* CaYCo2Ga intermetallic [Imm2, #44]: HSE06 density of states within about 0.2 eV of the Fermi energy 0.481 states/eV per atom
* zinc-blende aluminum nitride: PBEsol electron band mass 0.37 mₑ
* Zn4S2SeTe [Pm, #6], under biaxial strain of -0.8% in the (001) plane: HSE06 cell volume per atom 22.7 Å^3/atom
* BaSrCa2Bi2O [I4mm], on the lattice of BaSrCa2Sb2O: r²SCAN calculated bandgap energy 0.89 eV
* PbSn2HgTe4 [Imma], Imma order with 46% unlike pairs: LDA density of states within about 0.4 eV of the Fermi energy 0.321 states/eV per atom
* TiSnPtSe6 (titanium tin platinum selenide) [R3, #146], at p = 1 GPa: rev-vdW-DF2 cell volume per atom 22.7 Å^3/atom
* copper sulfate [I-4, #82], with the lattice vectors of AgSO4: HSE06 (remark: doubtful: the cells may be in different spin or electronic states, so their differences needn't come from the stated change) net spin moment 0.17 μB per atom
* Na2BaBe2F8 (sodium barium beryllium fluoride) [R-3m, #166]: HSE06+BSE lowest direct exciton binding energy 1.634 eV, first bright exciton energy EX 7.511 eV, refractive index at λ = 589 nm from the Bethe–Salpeter equation 1.473
* Cs2InCl5 (cesium indium chloride) [P4/mmm, #123], +1% uniaxial deformation along [100]: AM05 calculated bandgap energy 3.06 eV
* orthorhombic tin selenide [Pnma, #62]: LDA strong-absorption onset (α = 10 μm⁻¹) 1.321 eV, reflectivity R(λ = 589 nm) 51.75 %, refractive index n (λ = 589 nm) 4.845, imaginary refractive index (589 nm) 2.449, refractive index n (λ = 193 nm) 0.863, imaginary refractive index (193 nm) 2.001 [lab value: refractive index 3.595 (long-wavelength limit, n infinity)]
* Ba2SrPbS4 (barium strontium lead sulfide) [P2/m, #10], with the lattice vectors of Ba2SrCaS4: r²SCAN (remark: doubtful) hole effective mass (harmonic mean over directions) 0.586 mₑ
* ReTe2 [P-3m1]: r²SCAN+rVV10 density of states within about 0.2 eV of the Fermi energy 0.588 states/eV per atom, mean Fermi velocity ⟨vF⟩ 4.723 10⁵ m/s, spin polarization near the Fermi level 13.13 %, max. atomic spin moment ms 1.577 μ_B, E − E_2H 74.11 meV atom⁻¹
* Mg3La3NiPd2 [P-62m], +1% biaxial strain in the (10-10) plane: PBEsol density of states within about 0.2 eV of the Fermi energy 0.764 states/eV per atom, strain energy per atom 1.103 meV atom⁻¹, average of the two in-plane principal stresses (tension taken as positive) 0.796 GPa
* C18H12N4 [P-1, #2], at p = 1 GPa: LDA calculated smallest valence-to-conduction band gap at the same k-point 1.462 eV
* NbNi2CoAl2 [Pmma]: HSE06 calculated bandgap energy 0.00 eV
* ruthenium(III) iodide [P-31m, #162]: r²SCAN+rVV10 density of states within about 0.2 eV of the Fermi energy 0.792 states/eV per atom, spin polarization near the Fermi level -72.74 %, polycrystalline shear modulus in the Voigt-Reuss-Hill approximation 9.56 GPa, Hill Young's modulus EH 24.25 GPa, elastic modulus C11 53.08 GPa, elastic modulus C12 14.76 GPa
* La2SiO5 [C2/c], -3% biaxial strain in the (001) plane: r²SCAN strain energy per atom 10.37 meV atom⁻¹, average of the two in-plane principal stresses (tension taken as positive) -3.224 GPa
* TaPt4SSe9 [P3m1, #156]: rev-vdW-DF2 density of states within about 0.4 eV of the Fermi energy 0.342 states/eV per atom
* PbCd2STe2 [Imm2], +1.5% biaxial strain in the (001) plane, other dimensions held: DD-PBE0 calculated bandgap energy 1.60 eV
* YScTl2Se4 (yttrium scandium thallium selenide) [P2/m, #10]: HSE06 mass per unit volume 6.432 g/cm^3, average nearest-neighbor distance 2.905 Å, a 7.044 Å, lattice parameter b 4.068 Å, unit-cell parameter c 8.083 Å, angle β between the conventional lattice vectors a and c 106.9 degrees
* Bi2RuAlO6 (bismuth ruthenium aluminum oxide) [R-3, #148], under biaxial strain of +0.5% in the (0001) plane: PBEsol cell volume per atom 11.5 Å^3/atom
* UCoGa5 intermetallic [P4/mmm, #123]: HSE06 minimum optical phonon frequency ω_min at the Γ point (imaginary modes negative) 107.9 1/cm
* 1T-niobium disulfide [P-3m1, #164]: r²SCAN+D3(BJ) mass per unit volume 4.508 g/cm^3, average nearest-neighbor distance 2.473 Å, a 3.370 Å, unit-cell parameter c 5.881 Å, shortest interatomic distance involving Nb 2.473 Å [lab value: NbS2 (P-3m1): a = 3.42, c = 5.938 Å (film, 293 K, synchrotron powder XRD); NbS2 (phase not stated): density 4.4 g/cm³]
* TaVAu4Ni2 [C222], on the lattice of TaVPt4Ni2: r²SCAN density of states within about 0.2 eV of the Fermi energy 0.595 states/eV per atom, spin polarization near the Fermi level 37.20 %, max. atomic spin moment ms 2.101 μ_B